GGA-PBE gives ZrTi3Si3Ge in Pm (+2.4% biaxial strain in the (001) plane) a density of states N(E) averaged over approximately E_F ± 0.2 eV of 0.390 states/eV per atom.

r2SCAN meta-GGA predicts that NbSi6Ta2 in C222 (uniaxial strain ∥ [010]: +2.4%) has a density of states N(E) averaged over approximately E_F ± 0.2 eV of 0.317 states/eV per atom.

optB88-vdW predicts that MoW3 in R-3m ((0001)-plane biaxial strain: -1%) has a computed band gap of 0.00 eV.

SevenNet-l3i5 (machine-learned potential) gives CaF4Mn in I4/mcm a lowest optical phonon frequency at Γ (imaginary shown as negative) of -79.50 cm-1.

optB88-vdW predicts that 1T-NbTe2 in P-3m1 (+3.38% shear strain between [1-100] and [0001]) has a lowest optical phonon frequency at Γ (imaginary shown as negative) of 101.5 cm-1.

rev-vdW-DF2 predicts that Mo3Se2Te6W in P3m1 has an atomic volume of 24.3 Å³ per atom.

GGA-PBE gives Cd2S5SeTe2Zn6 in Cmm2 ((001)-plane biaxial strain: -1%) (remark: doubtful) a hole effective mass (harmonic mean over directions) of 0.259 m_e.

r2SCAN meta-GGA predicts that Ca2Pb (dicalcium plumbide) in Fm-3m has a formation enthalpy of -0.70 eV/atom. As measured, Ca2Pb (Pnma) has a formation enthalpy of -215.6 kJ/mol.

rSCAN predicts that Si2Bi2O in I4/mmm has a computed band gap of 0.00 eV.

GGA-PBEsol predicts that Sr2BN2I in R-3m has an ε_s of 8.0.

DFT-LDA predicts that Ag3In3SbSn in Pm ((010)-plane biaxial strain: +1.2%) has an atomic volume of 22.7 Å³ per atom.

GGA-PBEsol gives Sc2H3P3O9 in P63/m (remark: doubtful) a hole effective mass (harmonic mean over directions) of 7.274 m_e.

DFT-LDA predicts that Li3Ag in Fm-3m has a lowest optical phonon frequency at Γ (imaginary shown as negative) of 185.5 cm-1.

GGA-PBEsol gives Ba2O6SnTi in Fm-3m a crystal density of 6.728 g/cc, an avg. NN distance r_NN of 2.160 Å, an a-axis length of 8.095 Å and an average distance from the Ba site to its 12 nearest neighbors of 2.862 Å.

optB88-vdW predicts that CHfMoN in P3m1 has a density of states N(E) averaged over approximately E_F ± 0.2 eV of 0.369 states/eV per atom and a mean Fermi velocity ⟨v_F⟩ of 3.814 10⁵ m/s.

DFT-LDA predicts that Ca3PI3 in Pm-3m has an average electron effective mass of 0.37 m_e.

GGA-PBE gives MgS3Zn2 in Pmn21 (remark: doubtful: it includes the strain energy of another functional's geometry) a formation enthalpy of -1.01 eV/atom.

DFT-LDA gives rock-salt LaN in Fm-3m an atomic volume of 17.8 Å³ per atom. Experiment gives it a volume of 18.30 Å³/atom (diffraction).

r2SCAN meta-GGA gives CoF5KNa in C2/m a highest spin moment of any atom of 3.200 μ_B.

GGA-PBE gives CoSc6Te2 in P-62m (uniaxial strain ∥ [0001]: -0.5%) a computed band gap of 0.00 eV.

GGA-PBEsol predicts that ZnIn2Se4 (zinc indium selenide) in Aem2 ((001)-plane biaxial strain: +2.4%, cell clamped out of plane) has a hole effective mass (harmonic mean over directions) of 0.299 m_e, a strain energy of 6.424 meV atom⁻¹ and a ⟨σ_∥⟩ (tension positive) of 1.595 GPa.

MS2 gives NaAg3Li4S4 in P-43m an average electron effective mass of 0.23 m_e.

GGA-PBE gives Al4AsP2Sb in Pmm2 (remark: doubtful) an ε_s of 11.7.

PBE+U gives CoEuInSn3 in Cmmm a formation enthalpy of -0.17 eV/atom.